Simulation summary

## Zr₂TiAu (space group P4/mmm), -1.6% (100) biaxial strain
EAM (force field) results
lowest zone-center optical phonon frequency (negative if imaginary): 71.11 cm-1

## cubic perovskite cesium magnesium trichloride
MS-PBEl results
volume per atom: 27.6 A^3/atom

## Cd₂ScGe (space group P4/mmm)
r2SCAN results
volume per atom: 19.9 A^3/atom

## Na₂SnTeO₆ (space group R3), -2% uniaxial deformation along [0001]
r2SCAN results
calculated energy gap: 3.34 eV

## In₆TeS₅ (space group Cm)
rVV10 results
formation energy: -0.55 eV/atom

## W3Mo (space group P4/mmm)
TM results
density of states N(E) averaged over approximately EF ± 0.2 eV: 0.500 states/eV per atom
Fermi velocity averaged over the Fermi surface: 6.137 10⁵ m/s

## VNb₄N₅ (space group P6̄m2)
r2SCAN results
density of states N(E) averaged over approximately EF ± 0.2 eV: 0.103 states/eV per atom

## RbKZnSn (space group P2₁/m), +1.2% (001) biaxial strain
CHGNet 0.3.0+D3(BJ) (machine-learned potential) results
remark: doubtful: it relaxed to a cell whose proportions differ from the given one's by over 8%
lowest zone-center optical phonon frequency (negative if imaginary): -66.41 cm-1

## Cs2PdS2 (space group Immm)
PET-OMAD-S (machine-learned potential) results
bulk modulus B0: 34 GPa

## Mg₂ScAl (space group P4/mmm)
HSE06 results
lowest zone-center optical phonon frequency (negative if imaginary): 188.7 cm-1

## Pt₃InC (space group Pm3̄m)
PBEsol results
formation energy: 0.23 eV/atom

## Y₂AgAuTe (space group P6̄m2), under 1.5 GPa
r2SCAN results
density of states N(E) averaged over approximately EF ± 0.2 eV: 0.923 states/eV per atom

## AuO2F6 (space group P-1), at 4 GPa
HSE06+D3(BJ) results
lowest zone-center optical phonon frequency (negative if imaginary): 112.8 cm-1

## TaAs (tantalum monoarsenide) (space group I4₁md)
PBEsol results
remark: without LO-TO splitting
highest-frequency Γ mode without LO–TO splitting: 258 cm-1
experiment: highest zone-centre phonon = 260.9 cm⁻¹ (non-centrosymmetric body-centred tetragonal, single crystal, 300 K, polarized Raman scattering)

## SnGeSi (space group C2/m), -1.6% (100) biaxial strain
GFN1-xTB (tight binding) results
remark: without LO-TO splitting
highest-frequency Γ mode without LO–TO splitting: 472 cm-1

## CaPt₅Bi₆ (space group R32)
BEEF-vdW results
formation energy: -0.14 eV/atom

## CaTiSb2 (space group R3m)
optB86b-vdW results
density of states N(E) averaged over approximately EF ± 0.2 eV: 0.465 states/eV per atom
Fermi velocity averaged over the Fermi surface: 3.647 10⁵ m/s

## Be₃Zn₂O₅ (space group R3m)
r2SCAN results
density: 4.533 g/cc
avg. NN distance rNN: 1.705 Å
lattice parameter along the a axis: 2.874 Å
c-axis lattice parameter: 36.52 Å
mean O-site bond distance (CN = 4): 1.791 Å

## Mg₂ZrN₂ (space group P3̄m1)
HSE06 results
lowest zone-center optical phonon frequency (negative if imaginary): 167.3 cm-1

## NiPbO₃ (space group R3̄)
HISS results
remark: doubtful: it relaxed to a cell whose proportions differ from the given one's by over 8%
single-crystal elastic constant C44: 2.41 GPa
highest Γ-point phonon frequency of the simulation cell: 755.4 cm-1
Hill-averaged Poisson ratio: 0.218

## RuGeSi (space group P6̄2m)
PBEsol results
volume per atom: 14.4 A^3/atom

## Ga₂AlNP₂ (space group I4̄m2)
r2SCAN results
lattice parameter along the a axis: 3.648 Å
c-axis lattice parameter: 15.36 Å
density: 3.938 g/cc
avg. NN distance rNN: 2.195 Å
shortest center-to-vertex distance in the N coordination polyhedron: 2.075 Å
maximum distance from N to its first-shell neighbors: 2.075 Å

## SrTiV2O8 (space group P-3m1), on the lattice of SrHfV2O8
MS0 results
calculated Eg^dir: 2.783 eV

## B7NAs6 (space group R3)
HSE06 results
calculated energy gap: 2.27 eV